DFT results

* γ-Nb5Si3: two-component LDA lifetime of delocalized positrons in the perfect lattice 155 ps
* HfP2S6 [Fdd2]: G0W0 from r²SCAN theoretical G₀W₀ quasiparticle band gap 3.68 eV
* ScSeCl [Pmmn]: r²SCAN+rVV10 mean atomic volume 24.7 Å3/atom
* hexagonal AsRhSc [No. 189]: PBE density 7.43 g/cm^3, decomposition energy (negative if stable) -117 meV atom⁻¹, E_coh 5.38 eV atom⁻¹, N(EF) 0.83 per eV per atom
* monoclinic Cd2Hg2Np [No. 12]: r2SCAN net magnetization 0.00 μB/atom
* rutile-type CrO2: r2SCAN mean atomic volume 9.4 Å3/atom; vs expt.: volume 9.50 Å³/atom (diffraction)
* Si-polar (111) surface of zinc-blende SiC with a mixed monolayer (⅓ OCH3, ⅔ H) under an applied strain of +1%: HSE06 IE 5.53 eV, electron affinity (E_vac − EC) 3.37 eV
* Pa2O5 [C2/c]: PBE density 8.00 g/cm^3, decomposition energy (negative if stable) 63 meV atom⁻¹, E_coh 7.72 eV atom⁻¹; vs expt.: Pa2O5 (cubic fluorite-related, Fm-3m): density 11.14 g/cm³